Zn2GaAl3O8 (R-3m), neutral O vacancy (next to 2 Al, 1 Ga and 1 Zn), 28-atom cell; DFT-PBEsol; computed widest DOS gap near the Fermi level EF: 2.262 eV; computed gap between the highest occupied and lowest unoccupied levels: 2.262 eV
AlB4N4P (R3m, no. 160); DFT (LDA); DOS near EF (about ±0.4 eV): 0.033 states/eV per atom
(110)-oriented NaCl-type ScP surface, thickness t = 11.3 Å; DFT (LDA); electron work function: 4.45 eV
(001)-oriented Mg2LaNi surface (Cmcm, no. 63), thickness t = 12.4 Å; DFT-PBEsol; electron work function: 3.29 eV
Pd2GeSi (Pmc21); DFT (r2SCAN); DOS near EF (about ±0.4 eV): 0.276 states/eV per atom
TaSnS3Se (Pm, no. 6), sheet, number of layers: 1; PET-MAD-S 1.6 (machine-learned potential) (remark: doubtful: it includes the strain energy of another functional's geometry); E_f: -0.77 eV per atom
alpha-AlF3; GW (G0W0 from PBEsol); computed bandgap: 12.24 eV [experimental value: band gap = 11.0 eV (approximate value)]
(11-20)-oriented Ga2AlN3 surface (P3m1, no. 156), thickness t = 9.5 Å; SevenNet-l3i5+D3(BJ) (machine-learned potential); γ_surf: 2.28 J/m²
Y3Pd4 (R-3, no. 148), neutral Pd-on-Y antisite defect (Pd_Y), supercell size: 28 atoms, chemical potential limit: Y-rich; DFT (r2SCAN); energy of formation: 3.27 eV
(11-20)-oriented InGa4As4Sb surface (R3m, no. 160), thickness t = 8.3 Å; DFT-PBEsol; γ_surf: 0.56 J/m²
rock-salt PbTe (Fm-3m); DFT-PBEsol; average volume per atom: 33.2 Å^3/atom [experimental value: volume = 33.90 Å³/atom (diffraction)]
KNa4Ba (P-6m2, no. 187), neutral vacancy on the Ba sublattice (V_Ba), supercell of 36 atoms; DFT-PBEsol; DOS near EF (about ±0.4 eV): 0.724 states/eV per atom